Calculated properties

Mg-Hf-Pd compound Mg₃Hf₂Pd₃ in #99 by r2SCAN meta-GGA -> volume 17.8 Å³ per atom
SrLaNi2N2 in P-4m2 by r2SCAN meta-GGA -> volume 16.6 Å³ per atom
hafnium ruthenium germanide HfRuGe in #189 by r2SCAN meta-GGA -> volume 16.2 Å³ per atom
Mg-Zr compound Mg₃Zr in #225 by r2SCAN meta-GGA -> volume 21.6 Å³ per atom
Ba₂Pd₂BBr₂ in #139 by r2SCAN+rVV10 -> volume 25.5 Å³ per atom
Y-Sc-Pd compound Y₂ScPd in #62 by DFT (PBE) -> volume 25.9 Å³ per atom
rhombohedral GeTe by r2SCAN meta-GGA -> volume 28.0 Å³ per atom; vs measured: GeTe (Fm-3m): volume = 27.16 Å³/atom (diffraction)
hafnium arsenide HfAs in #187 by r2SCAN+rVV10 -> volume 19.8 Å³ per atom
Pa₃O₄N₂Br in #166 by DFT (PBE) -> volume 15.4 Å³ per atom
2H-YCuO₂ by r2SCAN+rVV10 -> volume 15.2 Å³ per atom
indium rhodium vanadium oxide InRh₅V₆O₂₄ in #12 by DFT-LDA -> volume 11.8 Å³ per atom
potassium barium nickel fluoride KBaNiF₇ in #9, non-spin-polarized by r2SCAN+U -> volume 14.7 Å³ per atom